First-principles data

RPBE run on AlB2-type NbB2 (No. 191) finished: formation energy = -0.72 eV per atom [experimental value: formation enthalpy = -198 kJ/mol (298 K, calorimetry)]
r²SCAN+rVV10 run on trigonal Ge2Au2Te5 (No. 164) (remark: doubtful: it includes the strain energy of another functional's geometry) finished: formation energy = -0.02 eV per atom